According to DFT (LDA), magnesium silicon nitride (MgSiN₂) [P3m1] has a V/N of 10.6 A^3/atom.
At the revTPSS level, Ag [Fm-3m] shows a V/N of 16.7 A^3/atom. As measured, Ag (Fm-3m) has a volume of 17.05 Å³/atom (293 K, diffraction).
According to DFT-PBE, L12 Pd₃Sn [Pm3̄m] has a V/N of 16.8 A^3/atom. In experiments on Pd3Sn (Pm-3m), the volume is 15.61 Å³/atom (diffraction).
According to MACE-MPA-0 (machine-learned potential), HfTiNb₂N₄ [P2/m] (+1.5% equibiaxial strain in (001)) has a V/N of 10.9 A^3/atom.
At the DFT-PBE level, TiVO₄ [Cm] (+2.4% equibiaxial strain in (010)) shows a V/N of 12.2 A^3/atom.
At the DFT-PBE level, Zr₂TaMoC₄ [C2/m] (-1.5% equibiaxial strain in (100)) shows a V/N of 11.6 A^3/atom.
At the DFT-PBEsol level, NiCdO₄ [Imma] shows a V/N of 14.7 A^3/atom.
According to PET-MAD-S 1.6+D3(BJ) (machine-learned potential), Pb₂SnTiO₆ [P4/mmm] (at p = 6 GPa) has a V/N of 12.4 A^3/atom.
According to PBE+D3(BJ), WTaS₃Se [P3m1] has a V/N of 18.7 A^3/atom.
At the rigid-ion Morse (force field) level, Ba2SrTi3O9 [P4/mmm] shows a V/N of 12.6 A^3/atom.
According to PBE+U, Co2BiAsO6 [Cmcm] has a V/N of 13.7 A^3/atom.
According to GFN1-xTB (tight binding), silver iodide (AgI) [F4̄3m] (sphalerite-type input structure) has a V/N of 36.0 A^3/atom. As measured, AgI (F-43m) has a volume of 34.31 Å³/atom (diffraction).
At the DFT-PBEsol level, BaSeO [Cc] shows a V/N of 24.5 A^3/atom.
At the DFT-r2SCAN level, CoNi₃Ge₂Si₂ [Pm] shows a V/N of 12.5 A^3/atom.
At the DFT-r2SCAN level, L12 ScPd₃ [Pm3̄m] shows a V/N of 15.8 A^3/atom. In the lab, it shows a volume of 15.79 Å³/atom (diffraction).
According to DFT-PBEsol, γ-nickel orthosilicate (-2.4% equibiaxial strain in (111)) has a V/N of 9.0 A^3/atom. In experiments on unstrained Ni2SiO4 (Fd-3m), the volume is 9.30 Å³/atom (293 K, diffraction).
According to PET-OMat-S (machine-learned potential), β-lanthanum has a V/N of 36.6 A^3/atom. As measured, La (Fm-3m) has a volume of 37.13 Å³/atom (diffraction).
At the PET-MAD-S 1.6 (machine-learned potential) level, Y₂PCl₂F [Pmmm] shows a V/N of 25.3 A^3/atom.
At the DFT-PBEsol level, WTi3C4 [R-3m] (-1% biaxial strain in the (0001) plane) shows a V/N of 9.8 A^3/atom.
According to DFT-PBEsol, Cd2Al3GaS8 [C2] has a V/N of 22.1 A^3/atom.
According to PET-OMat-S (machine-learned potential), hexagonal lanthanum bromide has a V/N of 32.3 A^3/atom. In experiments on LaBr3 (P63/m), the volume is 30.98 Å³/atom (diffraction).
At the DFT-PBE level, LiCo₃O₄ [Cmmm] (at p = 20 GPa) shows a V/N of 7.9 A^3/atom.
At the DFT-PBEsol level, InGa₂AsSb₂ [Cm] (uniaxially strained by +0.8% along [100]) shows a V/N of 28.5 A^3/atom.
According to PET-OMAD-S (machine-learned potential), BaAg₂Se₂ [I4/mmm] has a V/N of 23.9 A^3/atom.